DFT results

Task: estimate the DFT (LDA) result for Ge5Si9 [R3m].
Answer: harmonic average of the effective mass of holes over crystal directions 0.157 m_0

Q: What does r2SCAN+rVV10 give for HfN [#194] (initial symmetry P63/mmc) (remark: doubtful: it includes the strain energy of another functional's geometry)?
A: The formation enthalpy is -2.04 eV/atom.
Experiment gives HfN (B1, Fm-3m) a formation enthalpy of -88.2 kcal/mol (298 K).

Q: What does DFT-PBEsol give for CaCdO₂ [#123]?
A: The D_calc is 5.357 g/cm^3, the avg. NN distance rNN is 2.260 angstrom, the unit-cell parameter a is 4.261 angstrom, the c-axis lattice parameter is 3.150 angstrom and the average of the 4 shortest interatomic distances from the Cd site is 2.130 angstrom.

Q: What does DFT (LDA) give for YScInN3 [P3m1]?
A: The average electron effective mass is 0.46 m_0.

Task: estimate the PET-OMAD-S (machine-learned potential) result for AgCu₂Sn [#187] (biaxial ε∥ = -1.6%, (0001) plane).
Answer: energy relative to the unstrained structure 3.408 meV/atom and ⟨σ∥⟩ (tension positive) -1.969 GPa

Task: estimate the PBE+D3(BJ) result for gamma-CuI [#216] (Pc before optimization).
Answer: average volume per atom 26.6 Å^3/atom
Measurements on it find a volume of 27.74 Å³/atom (diffraction).

Task: estimate the PET-OMat-S (machine-learned potential) result for BiP [#160] (remark: without LO-TO splitting).
Answer: highest Γ-point phonon frequency 234 cm⁻¹

Q: What does PET-OMat-S (machine-learned potential) give for Al₂PSb [#115] (-2.4% uniaxial deformation along [100]) (remark: without LO-TO splitting)?
A: The highest Γ-point phonon frequency is 385 cm⁻¹.

Q: What does DFT-PBEsol give for ZnGeN2 [P3m1]?
A: The wavenumber of the lowest-lying optical phonon at the Brillouin zone centre (negative if imaginary) is 117.5 cm⁻¹.

Task: estimate the DFT-PBE result for Pb2SbVO6 [P4/mmm] (remark: doubtful: it includes the strain energy of another functional's geometry).
Answer: formation enthalpy -1.36 eV/atom

Q: What does DFT-PBEsol give for cubic SrF₂?
A: The static εr is 7.3.
Experiment gives SrF2 (Fm-3m) a static permittivity of 6.6.

Q: What does WC give for MnCoNi2 [Pmmm] (-3.6% uniaxial strain along [100], other dimensions held)?
A: The DOS near EF (about ±0.4 eV) is 1.251 states/eV per atom and the maximum site-projected spin moment is 2.596 μ_B.

Task: estimate the DFT (LDA) result for LaTiAl2O6 [I-42m] (on the lattice of LaYAl2O6).
Answer: maximum site-projected spin moment 1.031 μ_B

Q: What does rSCAN give for HfWTi₂Si₄ [#6]?
A: The DOS near EF (about ±0.2 eV) is 0.489 states/eV per atom.

Task: estimate the DFT-PBE result for WMo₂VS₈ [#156] (remark: doubtful: it includes the strain energy of another functional's geometry).
Answer: formation enthalpy -0.85 eV/atom

Task: estimate the rigid-ion Morse (force field) result for Ca2TiSnO6 [P4/mmm] (remark: without LO-TO splitting).
Answer: highest Γ-point phonon frequency 861 cm⁻¹

Task: estimate the DFT-PBE result for InGaBi2 [P4/mmm] (+1.5% biaxial strain in the (001) plane).
Answer: DOS near EF (about ±0.2 eV) 0.550 states/eV per atom, average vF 9.135 10⁵ m/s, energy relative to the unstrained structure 1.889 meV/atom and ⟨σ∥⟩ (tension positive) 0.574 GPa

Task: estimate the DFT-PBE result for GaAlP₂ [#160] (biaxial ε∥ = +1%, (112̄0) plane).
Answer: unit-cell parameter a 3.918 angstrom, c-axis lattice parameter 77.02 angstrom, D_calc 3.112 g/cm^3, avg. NN distance rNN 2.390 angstrom, shortest P–X distance (X in the first shell) 2.387 angstrom and longest P–neighbour distance in the first coordination sphere 2.408 angstrom

Q: What does PET-OMat-S (machine-learned potential) give for SnZnS₂ [#115]?
A: The average volume per atom is 26.5 Å^3/atom.

Q: What does MS2 give for LiNi₃Cu₃Sn [#38]?
A: The DOS near EF (about ±0.2 eV) is 0.505 states/eV per atom.

Q: What does DFT-PBEsol give for HfZrW₂Nb₂ [#44]?
A: The D_calc is 12.21 g/cm^3, the avg. NN distance rNN is 2.848 angstrom, the unit-cell parameter a is 5.372 angstrom, the b lattice parameter is 5.446 angstrom, the c-axis lattice parameter is 7.651 angstrom and the average of the 6 shortest interatomic distances from the Nb site is 2.711 angstrom.

Q: What does DFT-PBE give for ZrTi₂TaVN₅ [#44] (-3% uniaxial deformation along [001])?
A: The unit-cell parameter a is 3.117 angstrom, the b lattice parameter is 4.368 angstrom, the c-axis lattice parameter is 14.88 angstrom, the D_calc is 8.014 g/cm^3, the avg. NN distance rNN is 2.130 angstrom and the shortest Ta–X distance (X in the first shell) is 2.142 angstrom.

Q: What does DFT-PBE give for MgZnSe₂ [#160] (remark: without LO-TO splitting)?
A: The highest Γ-point phonon frequency is 283 cm⁻¹.

Q: What does revPBE give for NiPd [#221]?
A: The average volume per atom is 13.6 Å^3/atom.

Q: What does PBE+D3(BJ) give for TiPtS₂Se₂ [#10] (at the lattice parameters of SnPtS₂Se₂)?
A: The wavenumber of the lowest-lying optical phonon at the Brillouin zone centre (negative if imaginary) is -113.9 cm⁻¹.

Task: estimate the r2SCAN+rVV10 result for PbHfCSn [#25].
Answer: DOS near EF (about ±0.2 eV) 0.440 states/eV per atom and average vF 5.415 10⁵ m/s

Task: estimate the MACE-MPA-0 (machine-learned potential) result for zinc-blende GaN [F-43m] (+1% uniaxial strain along [111]).
Answer: wavenumber of the lowest-lying optical phonon at the Brillouin zone centre (negative if imaginary) 488.0 cm⁻¹

Task: estimate the DFT-PBEsol result for Hf₂Ti₂VN₅ [#12] (biaxial ε∥ = +2%, (001) plane).
Answer: DOS near EF (about ±0.2 eV) 0.401 states/eV per atom, energy relative to the unstrained structure 14.33 meV/atom and ⟨σ∥⟩ (tension positive) 11.22 GPa

Q: What does MACE-MPA-0 (machine-learned potential) give for HgSiN₂ [#156] (biaxial ε∥ = +2.4%, (112̄0) plane)?
A: The energy relative to the unstrained structure is 14.84 meV/atom and the ⟨σ∥⟩ (tension positive) is 7.743 GPa.

Task: estimate the DFT-r2SCAN result for HfTiGe2Si2 [C2] (+1.6% uniaxial strain along [001], other dimensions held).
Answer: calculated band gap Eg 0.00 eV

Task: estimate the DFT-HSE06 result for CuIn2PS2 [I-4m2] (at 6 GPa).
Answer: calculated smallest valence-to-conduction band gap at the same k-point 1.238 eV

Q: What does DFT-PBEsol give for In₄PSb₃ [#25]?
A: The unit-cell parameter a is 4.493 angstrom, the b lattice parameter is 9.004 angstrom, the c-axis lattice parameter is 6.349 angstrom, the D_calc is 5.531 g/cm^3 and the avg. NN distance rNN is 2.690 angstrom.